Relaxed structures from a DFT study of Pt on Ta's site in Ta3N5 (Cmcm)

They can include metastable forms and reference structures, such as a clean host or a free molecule. Learned potentials proposed many of the starting structures, and made any amorphous part.

A periodic cell (N50PtTa29, charge -1), relaxed in r2SCAN with forces of up to 0.18 eV/Å left:
80
Lattice="0 -10.2616 0 0 0 10.2984 -9.6807 -5.1308 0" pbc="T T T"
Ta -7.734 -11.646 0.645
Ta -3.862 -11.639 0.613
Ta -9.678 -6.469 0.632
Ta -5.806 -6.507 0.618
N -3.888 -7.109 0.746
Ta -1.936 -6.522 0.654
N -9.678 -12.183 0.843
N -5.794 -12.237 0.752
N -7.745 -7.107 0.753
N -1.932 -1.964 0.759
N -9.677 -14.887 1.183
N -7.718 -9.778 1.229
N -3.891 -9.787 1.215
N -5.792 -4.655 1.216
N -1.965 -4.645 1.226
N -7.681 -12.723 2.573
Ta -3.898 -8.282 2.573
Pt -0.002 -8.28 2.571
Ta -7.753 -8.24 2.571
N -2.011 -7.572 2.569
N -5.818 -7.54 2.572
Ta -5.801 -3.147 2.572
Ta -1.948 -3.11 2.572
N -3.861 -2.412 2.571
N 0 -2.428 2.572
N -7.696 -9.777 3.919
N -3.892 -9.788 3.931
N -5.788 -4.655 3.931
N -1.977 -4.644 3.92
N -9.677 -14.888 3.96
N 0 -7.05 4.302
N -5.794 -12.239 4.391
N -7.747 -7.105 4.388
N -3.89 -7.111 4.397
N -1.933 -1.965 4.385
Ta -7.738 -11.648 4.498
Ta -3.867 -11.638 4.534
Ta -5.811 -6.505 4.531
Ta -1.94 -6.517 4.495
Ta 0 -1.336 4.519
Ta -7.748 -8.898 5.753
Ta -3.869 -8.887 5.768
Ta 0 -8.902 5.768
Ta -5.811 -3.759 5.769
Ta -1.931 -3.769 5.755
N -7.743 -13.411 5.903
N -9.678 -8.287 5.907
N -5.808 -8.3 5.92
N -1.931 -8.278 5.901
N -3.867 -3.166 5.916
N -7.781 -10.748 6.36
N -3.855 -10.742 6.377
N -5.824 -5.612 6.377
N -1.907 -5.615 6.359
N -0.004 -0.477 6.384
N -5.805 -12.95 7.722
N -9.676 -12.945 7.721
Ta -7.739 -12.266 7.721
Ta -3.849 -12.278 7.723
N -7.743 -7.832 7.724
N -3.866 -7.821 7.723
Ta -9.669 -7.158 7.723
Ta -5.805 -7.149 7.724
Ta -1.916 -7.134 7.724
N -1.93 -2.7 7.722
N -7.762 -10.749 9.081
N -3.851 -10.741 9.065
N -9.678 -5.609 9.063
N -5.82 -5.611 9.067
N -1.911 -5.616 9.078
N -7.744 -13.412 9.54
N -9.68 -8.289 9.54
N -5.808 -8.301 9.529
N -1.931 -8.275 9.543
N -3.867 -3.166 9.531
Ta -7.752 -8.896 9.689
Ta -3.872 -8.886 9.674
Ta 0 -8.903 9.67
Ta -5.814 -3.757 9.673
Ta -1.933 -3.771 9.688

A periodic cell (N50PtTa29, charge +1), relaxed in r2SCAN with forces of up to 0.42 eV/Å left:
80
Lattice="0 -10.2616 0 0 0 10.2984 -9.6807 -5.1308 0" pbc="T T T"
Ta -1.941 -6.426 0.495
Ta -3.937 -11.658 0.617
Ta -0.023 -1.422 0.622
Ta -7.766 -11.625 0.709
Ta -5.778 -6.503 0.656
N -5.833 -12.244 0.762
N -7.742 -7.003 0.828
N -1.973 -1.984 0.767
N -3.8 -7.07 0.86
N -0.063 -7.093 0.857
N -4.159 -9.813 1.156
N -7.741 -9.74 1.243
N -0.82 -9.65 1.222
N -5.8 -4.646 1.232
N -1.923 -4.631 1.244
N -1.784 -9.045 1.985
Ta -3.678 -8.428 2.483
Pt -9.655 -13.443 2.568
N -7.691 -12.619 2.597
Ta -7.688 -8.216 2.606
N -5.763 -7.637 2.57
Ta -5.822 -3.135 2.592
Ta -1.95 -3.093 2.609
N -3.879 -2.409 2.59
N -0.008 -2.351 2.602
N -5.759 -4.659 3.933
N -9.561 -14.886 3.988
N -7.717 -9.751 3.95
N -3.929 -9.822 3.959
N -1.898 -4.601 3.958
N -3.674 -7.119 4.16
N -0.025 -7.024 4.307
N -5.818 -12.249 4.42
N -7.678 -7.053 4.385
Ta -5.695 -6.546 4.449
N -1.93 -1.952 4.425
Ta -3.898 -11.656 4.546
Ta -7.744 -11.619 4.527
Ta -9.63 -6.481 4.502
Ta -1.86 -6.405 4.692
Ta -3.844 -8.926 5.741
Ta -9.664 -14.027 5.77
Ta -7.702 -8.868 5.769
Ta -5.818 -3.77 5.767
Ta -1.907 -3.65 5.783
N -7.751 -13.389 5.94
N -5.752 -8.264 5.86
N -1.916 -8.256 5.947
N -9.635 -8.221 5.931
N -3.87 -3.154 5.946
N -5.736 -5.625 6.341
N -7.748 -10.713 6.394
N -3.861 -10.735 6.402
N -1.907 -5.545 6.425
N -0.011 -0.442 6.428
Ta -3.867 -12.271 7.73
Ta -7.721 -12.224 7.749
N -7.722 -7.796 7.74
N -3.892 -7.818 7.717
Ta -9.617 -7.076 7.729
Ta -5.784 -7.099 7.708
Ta -1.963 -7.143 7.731
N -5.821 -12.935 7.752
N -0.001 -7.8 7.788
N -1.895 -2.667 7.757
N -7.787 -10.709 9.106
N -3.832 -10.742 9.062
N -5.791 -5.605 9.087
N -1.934 -5.554 9.059
N -9.546 -5.534 9.192
N -1.989 -8.241 9.479
N -3.887 -3.154 9.544
N -7.767 -13.383 9.604
Ta -3.905 -8.903 9.643
Ta -0.033 -8.779 9.617
N -5.809 -8.251 9.569
N -9.666 -8.174 9.637
Ta -7.722 -8.88 9.715
Ta -5.841 -3.759 9.69
Ta -1.956 -3.67 9.71

A periodic cell (N50PtTa29, charge +3), relaxed in r2SCAN with forces of up to 0.41 eV/Å left:
80
Lattice="0 -10.2616 0 0 0 10.2984 -9.6807 -5.1308 0" pbc="T T T"
Ta -9.673 -6.837 0.517
Ta -7.709 -11.672 0.643
Ta -3.874 -11.633 0.631
N -0.003 -7.265 0.561
Ta -5.795 -6.503 0.626
N -5.792 -12.257 0.712
N -3.887 -7.136 0.71
Ta -1.964 -6.538 0.65
N -7.725 -7.094 0.797
N -1.951 -1.965 0.793
N -7.743 -9.803 1.204
N -3.882 -9.782 1.238
N -5.803 -4.65 1.234
N -1.94 -4.668 1.205
N -0.009 -10.138 1.93
N -7.655 -12.529 2.58
Ta -7.712 -8.286 2.573
Ta -3.89 -8.247 2.581
N -5.784 -7.58 2.573
N -2.034 -7.367 2.583
Pt -0.004 -7.308 2.61
Ta -1.98 -3.151 2.574
Ta -5.808 -3.111 2.58
N -0.001 -2.554 2.572
N -3.895 -2.446 2.572
N -0.02 -9.639 2.941
N -7.716 -9.794 3.945
N -3.881 -9.777 3.919
N -1.957 -4.658 3.949
N -5.802 -4.644 3.922
N -7.725 -7.08 4.337
N -1.951 -1.948 4.34
N -5.788 -12.255 4.44
N -3.893 -7.133 4.443
Ta -7.704 -11.658 4.519
Ta -3.871 -11.627 4.526
Ta -5.799 -6.495 4.53
Ta -1.971 -6.523 4.509
N -0.002 -7.212 4.64
Ta -9.675 -6.825 4.627
Ta -7.687 -8.941 5.783
Ta -3.902 -8.898 5.76
Ta -5.78 -3.769 5.762
Ta -1.998 -3.809 5.786
N -9.676 -8.284 5.856
N -5.835 -8.298 5.93
N -3.845 -3.17 5.925
N -7.703 -13.458 5.97
Ta -0.004 -8.718 6.016
N -1.975 -8.326 5.97
N -9.679 -5.557 6.179
N -7.671 -10.749 6.392
N -3.858 -10.75 6.365
N -5.807 -5.62 6.368
N -2.023 -5.618 6.394
N -5.717 -12.928 7.726
Ta -7.552 -12.254 7.731
Ta -3.793 -12.232 7.728
N -7.823 -7.782 7.718
N -3.953 -7.812 7.728
N -0.001 -7.742 7.736
Ta -5.861 -7.111 7.727
Ta -2.111 -7.117 7.729
Ta -9.667 -6.969 7.725
N -1.849 -2.65 7.717
N -7.666 -10.76 9.066
N -3.854 -10.753 9.085
N -5.807 -5.623 9.084
N -2.019 -5.629 9.067
N -9.677 -5.576 9.232
Ta -0.006 -8.732 9.449
N -7.706 -13.469 9.485
N -5.837 -8.305 9.522
N -1.973 -8.337 9.487
N -3.845 -3.176 9.524
N -9.678 -8.306 9.55
Ta -7.698 -8.948 9.665
Ta -3.907 -8.903 9.694
Ta -5.78 -3.775 9.693
Ta -1.992 -3.817 9.667

A periodic cell (N50PtTa29, charge -3), relaxed in r2SCAN with forces of up to 0.15 eV/Å left:
80
Lattice="0 -10.2616 0 0 0 10.2984 -9.6807 -5.1308 0" pbc="T T T"
N -9.678 -12.115 0.535
Ta -7.783 -11.642 0.596
Ta -3.845 -11.616 0.604
Ta -5.803 -6.488 0.601
N -5.764 -12.244 0.695
N -3.913 -7.122 0.699
Ta -9.639 -6.454 0.657
Ta -1.887 -6.549 0.697
N -7.73 -7.1 0.76
N -1.922 -1.935 0.797
N -7.746 -9.759 1.206
N -3.875 -9.772 1.225
N -5.819 -4.635 1.219
N -1.927 -4.643 1.22
N -9.375 -14.89 1.256
Ta -5.806 -13.336 2.536
N -7.601 -12.382 2.497
Ta -7.754 -8.251 2.557
Ta -3.881 -8.207 2.562
N -5.816 -7.528 2.579
N -2.09 -7.368 2.554
Ta -1.944 -3.126 2.564
N 0 -2.47 2.588
N -3.88 -2.436 2.568
Pt -9.128 -13.74 2.943
N -7.731 -9.769 3.922
N -3.869 -9.788 3.922
N -1.946 -4.683 3.917
N -5.79 -4.648 3.919
N -0.467 -9.921 4.019
N -9.644 -12.301 4.385
N -5.79 -12.26 4.418
N -7.76 -7.08 4.387
N -3.895 -7.125 4.44
Ta -1.924 -6.573 4.446
N -1.972 -2.05 4.403
Ta -7.744 -11.662 4.484
Ta -3.869 -11.636 4.536
Ta -5.822 -6.5 4.524
Ta -0.037 -1.429 4.584
Ta -0.028 -8.936 5.718
Ta -7.75 -8.92 5.761
Ta -3.874 -8.895 5.765
Ta -5.807 -3.773 5.759
Ta -1.944 -3.827 5.755
N -7.737 -13.445 5.926
N -5.821 -8.311 5.919
N -1.946 -8.303 5.925
N -3.862 -3.203 5.939
N -0.009 -3.193 5.934
N -7.756 -10.752 6.362
N -3.869 -10.76 6.37
N -1.885 -5.655 6.361
N -9.6 -5.637 6.43
N -5.822 -5.622 6.372
N -9.678 -12.965 7.731
N -5.791 -12.959 7.72
Ta -7.733 -12.292 7.704
Ta -3.838 -12.293 7.729
N -7.748 -7.811 7.719
N -3.874 -7.843 7.721
Ta -5.809 -7.157 7.725
Ta -1.906 -7.152 7.736
N -1.924 -2.693 7.724
Ta -9.678 -7.14 7.76
N -7.67 -10.715 9.012
N -1.999 -5.606 9.044
N -3.85 -10.743 9.063
N -5.797 -5.606 9.061
N -0.081 -0.471 9.127
N -7.716 -13.406 9.513
N -5.816 -8.293 9.516
N -3.846 -3.17 9.528
N -9.675 -8.3 9.557
N -1.94 -8.301 9.558
Ta -7.747 -8.908 9.666
Ta -3.875 -8.874 9.677
Ta -1.928 -3.801 9.679
Ta -5.793 -3.737 9.673
Ta -9.662 -13.981 9.761

A periodic cell (N50PtTa29, charge -2, atomic moments summing to 0.9 μB), relaxed in r2SCAN with forces of up to 0.16 eV/Å left:
80
Lattice="0 -10.2616 0 0 0 10.2984 -9.6807 -5.1308 0" pbc="T T T"
Ta -3.849 -11.625 0.612
Ta -9.67 -6.503 0.609
Ta -5.808 -6.495 0.615
N -5.769 -12.24 0.719
Ta -7.737 -11.666 0.665
N -3.901 -7.115 0.707
Ta -1.919 -6.544 0.675
N -9.672 -12.228 0.812
N -7.738 -7.12 0.752
N -1.926 -1.977 0.76
N -9.657 -14.941 1.181
N -7.722 -9.785 1.228
N -3.871 -9.778 1.223
N -1.95 -4.653 1.227
N -5.802 -4.646 1.222
Pt -9.649 -13.532 2.575
N -7.585 -12.567 2.575
Ta -7.753 -8.25 2.574
Ta -3.909 -8.23 2.576
N -9.674 -7.597 2.575
N -5.822 -7.52 2.575
N -2.107 -7.414 2.575
Ta -5.775 -3.102 2.575
Ta -1.934 -3.12 2.574
N -3.847 -2.402 2.574
N -7.701 -9.784 3.923
N -3.869 -9.778 3.93
N -1.959 -4.652 3.926
N -5.798 -4.647 3.93
N -9.654 -14.943 3.968
N -9.674 -12.226 4.337
N -5.769 -12.242 4.43
N -7.74 -7.121 4.396
N -3.904 -7.116 4.442
N -1.927 -1.977 4.389
Ta -7.739 -11.664 4.487
Ta -3.851 -11.624 4.543
Ta -9.674 -6.501 4.549
Ta -5.813 -6.494 4.541
Ta -1.923 -6.54 4.478
Ta -9.674 -14.036 5.755
Ta -7.74 -8.919 5.759
Ta -3.867 -8.883 5.769
Ta -5.8 -3.755 5.769
Ta -1.929 -3.794 5.761
N -7.735 -13.422 5.903
N -9.673 -8.316 5.919
N -5.809 -8.313 5.934
N -1.925 -8.288 5.899
N -3.854 -3.178 5.927
N -7.763 -10.757 6.372
N -3.848 -10.745 6.382
N -5.82 -5.614 6.382
N -1.915 -5.626 6.374
N -0.003 -0.491 6.392
N -9.67 -12.96 7.724
N -5.799 -12.955 7.724
Ta -7.734 -12.275 7.725
Ta -3.837 -12.288 7.727
N -7.739 -7.832 7.726
N -3.859 -7.827 7.726
Ta -9.666 -7.168 7.726
Ta -5.805 -7.159 7.728
Ta -1.908 -7.143 7.726
N -1.924 -2.701 7.724
N -7.743 -10.758 9.074
N -3.843 -10.745 9.066
N -9.676 -5.623 9.06
N -5.814 -5.614 9.067
N -1.916 -5.626 9.073
N -7.736 -13.422 9.546
N -9.674 -8.317 9.533
N -5.81 -8.313 9.521
N -3.855 -3.18 9.525
N -1.925 -8.287 9.552
Ta -9.675 -14.036 9.69
Ta -7.744 -8.919 9.688
Ta -3.87 -8.884 9.68
Ta -5.803 -3.755 9.68
Ta -1.93 -3.795 9.691

A periodic cell (N50PtTa29, atomic moments summing to 0.8 μB), relaxed in r2SCAN with forces of up to 0.17 eV/Å left:
80
Lattice="0 -10.2616 0 0 0 10.2984 -9.6807 -5.1308 0" pbc="T T T"
Ta -7.743 -11.641 0.632
Ta -3.873 -11.638 0.617
Ta -9.679 -6.486 0.632
Ta -5.801 -6.509 0.618
Ta -1.931 -6.513 0.637
N -5.81 -12.235 0.766
N -7.745 -7.094 0.76
N -3.874 -7.104 0.767
N -1.937 -1.958 0.763
N -9.68 -12.207 0.851
N -9.664 -14.878 1.183
N -7.727 -9.774 1.224
N -3.889 -9.788 1.221
N -5.798 -4.657 1.219
N -1.959 -4.643 1.225
N -7.738 -12.721 2.572
Ta -3.892 -8.279 2.577
Pt -0.006 -8.334 2.56
Ta -7.756 -8.249 2.574
N -5.813 -7.569 2.572
N -1.952 -7.58 2.566
Ta -5.816 -3.148 2.573
Ta -1.955 -3.115 2.575
N -3.88 -2.43 2.574
N -0.006 -2.432 2.571
N -7.706 -9.774 3.921
N -3.882 -9.787 3.929
N -5.793 -4.656 3.929
N -1.966 -4.642 3.921
N -0.003 -9.757 3.956
N -0.004 -7.075 4.284
N -5.813 -12.235 4.377
N -7.746 -7.096 4.384
N -3.877 -7.105 4.378
N -1.941 -1.96 4.38
Ta -7.75 -11.641 4.511
Ta -3.878 -11.639 4.531
Ta -5.808 -6.506 4.531
Ta -1.934 -6.511 4.509
Ta -0.004 -1.353 4.517
Ta -9.678 -14.032 5.783
Ta -7.741 -8.889 5.755
Ta -3.863 -8.89 5.77
Ta -5.811 -3.761 5.769
Ta -1.934 -3.76 5.756
N -7.743 -13.409 5.906
N -9.675 -8.277 5.903
N -5.799 -8.293 5.915
N -1.927 -8.275 5.907
N -3.871 -3.161 5.912
N -7.781 -10.741 6.362
N -3.867 -10.742 6.376
N -9.678 -5.608 6.379
N -5.818 -5.613 6.375
N -1.907 -5.609 6.362
N -5.804 -12.953 7.723
N -9.672 -12.942 7.721
Ta -7.732 -12.26 7.719
Ta -3.851 -12.276 7.724
N -7.737 -7.83 7.724
N -3.859 -7.822 7.726
Ta -9.666 -7.158 7.721
Ta -5.796 -7.148 7.726
Ta -1.917 -7.128 7.722
N -1.927 -2.699 7.721
N -7.767 -10.741 9.074
N -3.856 -10.742 9.07
N -5.809 -5.613 9.07
N -1.903 -5.61 9.075
N -0.004 -0.477 9.066
N -7.742 -13.41 9.54
N -9.677 -8.274 9.548
N -5.802 -8.297 9.537
N -1.928 -8.278 9.546
N -3.869 -3.164 9.536
Ta -9.678 -14.023 9.631
Ta -7.746 -8.892 9.687
Ta -3.868 -8.889 9.678
Ta -5.81 -3.759 9.676
Ta -1.934 -3.764 9.693

A periodic cell (N50PtTa29, charge +2, atomic moments summing to 0.7 μB), relaxed in r2SCAN with forces of up to 1.04 eV/Å left:
80
Lattice="0 -10.2616 0 0 0 10.2984 -9.6807 -5.1308 0" pbc="T T T"
N -0.002 -7.232 0.535
Ta -9.673 -6.76 0.548
Ta -7.714 -11.661 0.646
Ta -3.872 -11.63 0.629
Ta -5.796 -6.497 0.622
N -5.791 -12.254 0.71
N -3.888 -7.13 0.706
Ta -1.958 -6.526 0.652
N -7.73 -7.088 0.804
N -1.946 -1.96 0.799
N -7.718 -9.795 1.203
N -3.893 -9.778 1.231
N -1.968 -4.659 1.202
N -5.791 -4.645 1.23
N -9.676 -15.232 1.979
N -7.658 -12.544 2.572
Ta -7.722 -8.286 2.572
Ta -3.886 -8.24 2.573
N -5.783 -7.565 2.572
N -2.028 -7.381 2.574
Pt -0.003 -7.262 2.573
Ta -1.97 -3.152 2.571
Ta -5.811 -3.105 2.574
N -0.002 -2.614 2.576
N -3.897 -2.427 2.571
N -9.663 -15.211 3.164
N -7.709 -9.795 3.943
N -3.887 -9.777 3.916
N -1.967 -4.659 3.947
N -5.797 -4.646 3.922
N -7.729 -7.093 4.342
N -1.949 -1.959 4.346
N -5.791 -12.254 4.434
N -3.89 -7.13 4.437
Ta -7.716 -11.66 4.505
Ta -3.873 -11.628 4.521
Ta -5.8 -6.498 4.527
Ta -1.96 -6.525 4.495
N -0.002 -7.228 4.613
Ta -9.677 -6.761 4.59
Ta -7.715 -8.936 5.774
Ta -3.907 -8.896 5.756
Ta -5.778 -3.766 5.758
Ta -1.974 -3.801 5.776
N -9.677 -8.27 5.877
N -5.84 -8.297 5.93
N -3.842 -3.167 5.926
N -7.703 -13.458 5.965
Ta -0.005 -8.723 5.99
N -1.977 -8.327 5.965
N 0 -0.427 6.198
N -7.697 -10.75 6.384
N -3.867 -10.747 6.363
N -5.803 -5.616 6.365
N -1.998 -5.616 6.385
N -5.729 -12.918 7.724
Ta -7.573 -12.248 7.724
Ta -3.797 -12.236 7.724
N -7.816 -7.781 7.723
N -3.945 -7.802 7.724
N -0.002 -7.753 7.723
Ta -5.86 -7.114 7.723
Ta -2.09 -7.111 7.723
Ta -9.669 -6.987 7.72
N -1.859 -2.647 7.722
N -7.687 -10.75 9.06
N -3.859 -10.747 9.082
N -5.805 -5.617 9.078
N -1.995 -5.618 9.06
N -9.678 -5.558 9.241
N -7.703 -13.46 9.482
Ta -0.007 -8.723 9.453
N -5.842 -8.296 9.52
N -1.977 -8.327 9.482
N -3.843 -3.169 9.521
N -9.679 -8.276 9.566
Ta -7.718 -8.938 9.668
Ta -3.91 -8.896 9.686
Ta -5.779 -3.77 9.687
Ta -1.976 -3.803 9.668

A periodic cell (N50PtTa29, charge -1), relaxed in r2SCAN:
80
Lattice="0 -10.2616 0 0 0 10.2984 -9.6807 -5.1308 0" pbc="T T T"
Ta -7.743 -11.625 0.61
Ta -3.864 -11.633 0.613
Ta -9.677 -6.498 0.635
Ta -5.807 -6.505 0.617
Ta -1.925 -6.498 0.61
N -9.679 -12.227 0.739
N -5.807 -12.233 0.758
N -7.745 -7.097 0.762
N -3.871 -7.101 0.757
N -1.937 -1.966 0.765
N -7.756 -9.781 1.225
N -3.87 -9.781 1.221
N -0.004 -9.771 1.247
N -5.813 -4.65 1.222
N -1.923 -4.65 1.223
N -7.749 -12.672 2.577
Ta -7.768 -8.251 2.575
Ta -3.882 -8.243 2.565
Ta -0.013 -8.246 2.586
N -5.813 -7.578 2.564
N -1.935 -7.543 2.575
Ta -5.82 -3.111 2.572
Ta -1.933 -3.119 2.575
N -3.87 -2.445 2.57
N -0.002 -2.437 2.568
N -7.76 -9.787 3.929
N -3.877 -9.792 3.911
N -0.004 -9.746 3.914
N -5.803 -4.659 3.914
N -1.924 -4.657 3.927
N -5.794 -12.237 4.375
N -7.751 -7.095 4.376
N -3.888 -7.109 4.371
N -0.003 -7.086 4.447
N -1.925 -1.969 4.382
Ta -7.724 -11.651 4.541
Ta -3.854 -11.647 4.523
Ta -5.817 -6.51 4.527
Ta -1.954 -6.514 4.548
Ta -9.673 -6.453 4.589
Ta -3.883 -8.919 5.747
Ta -7.748 -8.9 5.765
Pt -0.004 -8.793 5.758
Ta -5.804 -3.786 5.762
Ta -1.929 -3.764 5.764
N -7.689 -13.441 5.898
N -9.674 -8.291 5.906
N -5.821 -8.289 5.908
N -1.996 -8.305 5.912
N -3.854 -3.159 5.903
N -3.876 -10.759 6.367
N -7.698 -10.749 6.379
N -9.672 -5.618 6.4
N -5.789 -5.628 6.369
N -1.979 -5.616 6.38
N -5.789 -12.969 7.724
N -9.677 -12.938 7.714
Ta -7.723 -12.296 7.699
Ta -3.852 -12.288 7.716
N -7.743 -7.846 7.736
N -3.89 -7.842 7.731
Ta -5.807 -7.158 7.722
Ta -1.938 -7.169 7.702
Ta -9.672 -7.096 7.704
N -1.927 -2.701 7.725
N -7.743 -10.747 9.066
N -3.868 -10.748 9.069
N -9.676 -5.604 9.096
N -5.81 -5.617 9.07
N -1.937 -5.615 9.067
N -7.74 -13.426 9.532
N -5.812 -8.296 9.548
N -1.937 -8.294 9.531
N -3.866 -3.166 9.54
N -0.001 -3.15 9.551
Ta -7.76 -8.892 9.664
Ta -3.879 -8.893 9.67
Ta -0.001 -8.884 9.671
Ta -5.809 -3.763 9.676
Ta -1.928 -3.763 9.669

A periodic cell (N50PtTa29, charge +1), relaxed in r2SCAN with forces of up to 0.15 eV/Å left:
80
Lattice="0 -10.2616 0 0 0 10.2984 -9.6807 -5.1308 0" pbc="T T T"
Ta -7.737 -11.61 0.604
Ta -3.878 -11.624 0.604
Ta -5.804 -6.495 0.603
Ta -1.946 -6.481 0.607
Ta -0.003 -1.362 0.629
N -0.005 -7.084 0.743
N -5.816 -12.225 0.753
N -7.747 -7.09 0.755
N -3.874 -7.095 0.751
N -1.943 -1.957 0.759
N -7.742 -9.766 1.22
N -3.872 -9.774 1.213
N -5.821 -4.644 1.212
N -1.95 -4.633 1.216
N -0.015 -9.769 1.259
Ta -7.749 -8.244 2.549
Ta -0.013 -8.211 2.507
N -7.758 -12.677 2.572
Ta -3.885 -8.25 2.563
N -5.803 -7.566 2.566
N -1.94 -7.538 2.571
Ta -5.828 -3.118 2.562
Ta -1.96 -3.11 2.56
N -3.89 -2.44 2.567
N -0.004 -2.426 2.572
N -7.777 -9.773 3.925
N -3.879 -9.785 3.914
N -5.819 -4.656 3.914
N -1.913 -4.641 3.923
N -9.67 -14.905 3.957
N -5.827 -12.248 4.391
N -7.734 -7.103 4.384
N -3.866 -7.121 4.402
N -0.004 -7.121 4.417
N -1.956 -1.964 4.38
Ta -7.742 -11.626 4.511
Ta -3.883 -11.638 4.51
Ta -5.798 -6.508 4.514
Ta -1.938 -6.495 4.514
Ta -9.674 -6.61 4.566
Pt -0.002 -8.883 5.658
Ta -7.732 -8.908 5.776
Ta -3.869 -8.909 5.77
Ta -5.821 -3.776 5.764
Ta -1.958 -3.773 5.778
N -7.791 -13.429 5.921
N -5.8 -8.32 5.907
N -1.895 -8.29 5.912
N -3.889 -3.186 5.895
N -0.002 -3.144 5.888
N -7.721 -10.751 6.371
N -3.876 -10.757 6.359
N -5.809 -5.627 6.358
N -1.982 -5.616 6.37
N -0.002 -0.495 6.356
N -5.823 -12.966 7.693
Ta -7.748 -12.273 7.729
Ta -3.872 -12.276 7.716
N -7.745 -7.818 7.713
N -3.862 -7.838 7.695
N -0.002 -7.824 7.726
Ta -9.677 -7.087 7.714
Ta -5.798 -7.146 7.717
Ta -1.918 -7.137 7.731
N -1.94 -2.683 7.705
N -7.76 -10.73 9.069
N -3.881 -10.741 9.062
N -5.804 -5.609 9.06
N -1.921 -5.598 9.065
N -0.001 -0.462 9.086
N -7.748 -13.413 9.538
N -5.809 -8.285 9.527
N -1.942 -8.277 9.537
N -3.88 -3.155 9.524
N -0.005 -3.132 9.538
Ta -0.007 -8.871 9.646
Ta -7.76 -8.869 9.659
Ta -3.878 -8.886 9.666
Ta -5.817 -3.757 9.669
Ta -1.939 -3.743 9.666

A periodic cell (N50PtTa29, charge +1, atomic moments summing to 1.6 μB), relaxed in r2SCAN with forces of up to 0.22 eV/Å left:
80
Lattice="0 -10.2616 0 0 0 10.2984 -9.6807 -5.1308 0" pbc="T T T"
Ta -7.736 -11.628 0.609
Ta -3.871 -11.629 0.609
Ta -9.676 -6.494 0.637
Ta -5.8 -6.5 0.609
Ta -1.938 -6.495 0.612
N 0 -7.093 0.745
N -5.809 -12.232 0.76
N -7.743 -7.097 0.764
N -3.87 -7.102 0.758
N -1.936 -1.964 0.764
N -7.741 -9.776 1.221
N -3.866 -9.778 1.219
N -5.811 -4.649 1.218
N -1.935 -4.643 1.22
N -9.678 -14.905 1.271
Ta -0.008 -8.219 2.543
N -7.756 -12.677 2.58
Ta -7.743 -8.251 2.559
Ta -3.88 -8.249 2.571
N -5.803 -7.579 2.569
N -1.931 -7.536 2.579
Ta -5.819 -3.12 2.569
Ta -1.956 -3.122 2.564
N -3.88 -2.449 2.572
N -0.001 -2.424 2.579
N -7.773 -9.781 3.929
N -3.87 -9.79 3.916
N -5.816 -4.66 3.916
N -1.912 -4.648 3.928
N -0.027 -9.758 3.98
N -5.815 -12.246 4.391
N -7.739 -7.104 4.379
N -3.871 -7.118 4.394
N -0.002 -7.117 4.443
N -1.945 -1.969 4.382
Ta -7.74 -11.631 4.534
Ta -3.88 -11.639 4.52
Ta -9.676 -6.59 4.534
Ta -5.798 -6.509 4.522
Ta -1.941 -6.499 4.528
Pt -0.002 -8.858 5.735
Ta -7.742 -8.901 5.773
Ta -3.883 -8.911 5.767
Ta -5.802 -3.784 5.765
Ta -1.945 -3.77 5.78
N -7.746 -13.449 5.908
N -9.679 -8.252 5.898
N -5.814 -8.308 5.911
N -1.932 -8.309 5.906
N -3.867 -3.178 5.905
N -3.878 -10.758 6.364
N -7.72 -10.747 6.377
N -9.669 -5.596 6.369
N -5.794 -5.631 6.363
N -1.964 -5.617 6.376
N -9.675 -12.959 7.726
N -5.809 -12.968 7.705
Ta -7.731 -12.28 7.723
Ta -3.861 -12.281 7.721
N -7.746 -7.813 7.721
N -3.863 -7.843 7.703
Ta -5.79 -7.152 7.722
Ta -9.666 -7.111 7.744
Ta -1.918 -7.147 7.725
N -1.928 -2.686 7.717
N -7.749 -10.739 9.068
N -3.871 -10.746 9.068
N -9.674 -5.597 9.095
N -5.802 -5.615 9.067
N -1.929 -5.607 9.068
N -7.741 -13.414 9.54
N -9.678 -8.275 9.543
N -5.805 -8.293 9.532
N -1.933 -8.284 9.539
N -3.871 -3.161 9.532
Ta -7.749 -8.884 9.676
Ta -3.872 -8.893 9.675
Ta 0 -8.875 9.667
Ta -5.809 -3.761 9.674
Ta -1.934 -3.753 9.675
